First-principles data

AlIn$_4$NAs$_4$ (Cm) | r2SCAN | energy of formation -0.30 eV/atom
GaCu$_2$ScO$_4$ (P$\bar{3}$m1) | SevenNet-l3i5 (machine-learned potential) | elastic constant C44 24.87 GPa | Poisson's ratio (Hill average) 0.353 | longitudinal speed of sound in a polycrystal 6.322 km/s | transverse speed of sound in a polycrystal 3.010 km/s | elastic Debye temperature 438.1 K
ZrWNi (Imma), spins alternating (010) planes | PBE | net moment 0.00 μB/atom
rock-salt SrO, at 20 gigapascals | r2SCAN | volume 14.8 Å³/atom; vs experiment: SrO (Fm-3m) at ambient pressure: volume 17.19 Å³/atom (298 K, diffraction)
SbGaAl$_2$N$_4$ (P$\bar{4}$2m) | SCAN | density of states within about 0.2 eV of the Fermi level 0.246 states/eV per atom
MnLi$_2$F$_6$ (P4$_2$/mnm), -2.4% biaxial strain parallel to (001) | MACE-MPA-0 (machine-learned potential) | volume 10.5 Å³/atom; vs experiment: unstrained MnLi2F6 (P-3m1): volume 10.44 Å³/atom (diffraction)
CuAu-type GaInP$_2$ | PBE | volume 23.5 Å³/atom
Al$_2$GaInP$_4$ (P$\bar{4}$2m) | PET-OMAD-S (machine-learned potential) | volume 21.5 Å³/atom
NbTaCs$_2$O$_6$ (Pmm2), -3.6% biaxial strain parallel to (001), zero out-of-plane strain | PBE | calculated band gap 2.00 eV
GeHf$_2$O$_6$ (C222), at 2 gigapascals | PBE | mean electron mass 0.61 m_e
CrMo$_2$N$_3$ (Cmc2$_1$) | PBEsol | volume 9.2 Å³/atom
Ni$_2$K$_2$Cs$_4$O$_5$ (C2/m) | PBE+U | net moment 0.00 μB/atom